Calculated properties

1. ordered Hf0.25Ti0.75O2 [P21]: r2SCAN meta-GGA theoretical density 5.52 g/cm^3, energy above the lowest-energy combination of other phases 32 meV/atom, cohesive energy 7.01 eV per atom
2. Ni18ZnGa11Al6 [P-62m]: r2SCAN meta-GGA mean atomic volume 13.8 A^3/atom
3. Hg7SnAs4I6 [P213]: r2SCAN+rVV10 formation enthalpy -0.26 eV per atom
4. Ti6Ru7Be [R-3], (4-3-11) face: r2SCAN meta-GGA γ_surf 2.98 J/m2
5. LaPtThN3 [Imm2]: r2SCAN meta-GGA formation enthalpy -1.30 eV per atom
6. Pd3Cu2Au4Sn [Pmmm]: r2SCAN+rVV10 mean atomic volume 15.5 A^3/atom
7. AlGeTaO6 [Pbcn]: HSE06 hybrid DFT calculated bandgap 4.71 eV
8. Cd2SiAs2Br2 [I-42d]: r2SCAN+rVV10 shear modulus 15 GPa, tensile modulus 40 GPa
9. Ti3Tc23Si3 [R3m]: r2SCAN meta-GGA total magnetic moment per atom 0.00 Bohr magnetons per atom
10. BaMn2As2 [I4/mmm]: HSE06 hybrid DFT calculated bandgap 1.00 eV [observed: band gap 0.86 eV (single crystal, infrared transmission)]
11. La6Rh5 [P-31m], (10-10) surface: DFT-LDA work function φ 2.80 eV
12. Ga4Sn3Ta3S20 [P1]: r2SCAN meta-GGA formation enthalpy -0.68 eV per atom